Computed values

r2SCAN predicts that FePtCu [Imm2] has a maximum local magnetic moment of 3.26 μB, a μ_0M of 1.04 T, a magnitude of the spin polarisation of the Fermi-level density of states of 44 % and an energy of the lowest non-ferromagnetic order relative to the ferromagnetic state of 93 meV per magnetic atom.
PBE predicts that Ni5Si3 [Pbam] has a mass density of 7.09 g cm⁻³, an E_coh of 5.16 eV/atom and an electronic density of states at the Fermi level N(E_F) of 0.55 per eV per atom.
r2SCAN gives Na2Ag(CN)3 [Cm] a net magnetic moment μ of 0.00 μ_B/atom.
r2SCAN gives TiVCN [P4/mmm, tetragonal] a bulk modulus B_0 of 284 GPa.
r2SCAN predicts that LiPb2F5 [I41/a, tetragonal] has an average volume per atom of 14.1 Å^3/atom.
r2SCAN predicts that MnCoB2 [Pmc21, orthorhombic] has a maximum local magnetic moment of 2.19 μB, a μ_0M of 0.84 T, a magnitude of the spin polarisation of the Fermi-level density of states of 49 % and an energy of the lowest non-ferromagnetic order relative to the ferromagnetic state of 48.3 meV per magnetic atom. Experiment gives Co0.5Mn0.5B (alloy, Pnma) a saturation moment per atom of 0.4245 μB (VSM).
r2SCAN predicts that Li2Mg4GeAs2 [P3m1, trigonal] has an average volume per atom of 20.3 Å^3/atom.
PBE gives Lu3O3(BO3) [C2/m] a net magnetic moment μ of 0.00 μ_B/atom.
r2SCAN predicts that K2AgAs [Cmcm] has an average volume per atom of 29.7 Å^3/atom. Measurements on K2AgAs (C2221) find a volume of 29.86 Å³/atom (diffraction).
r2SCAN, Reuss's bound at 300 K predicts that Mg3VO4 [R-3m, rhombohedral] has a bulk modulus in the Reuss approximation at T = 300 K from the r2SCAN meta-GGA of 163.2 GPa.
r2SCAN gives trisodium niobate [P63mc, hexagonal] a net magnetic moment μ of 0.00 μ_B/atom.
r2SCAN predicts that GdAsS [Pnma, orthorhombic] has a bulk modulus B_0 of 85 GPa.
r2SCAN+rVV10 predicts that Tl2BaTe2 [R-3m, rhombohedral] has an average volume per atom of 44.5 Å^3/atom.
r2SCAN+rVV10 gives USi3O9 [P-6c2, hexagonal] a mass density of 3.67 g cm⁻³ and an E_coh of 6.55 eV/atom.
r2SCAN gives Pr2CuGaO6 [P21/c, monoclinic] (remark: 4f levels left out) a calculated E_g^dir of 0.76 eV.
r2SCAN with spin-orbit coupling gives LiZrRhPb [F-43m, cubic] an overall proportion of CBM spin polarization along one axis from r2SCAN of 33 % and a ΔE_valley (VBM, r2SCAN) of 0.000 meV.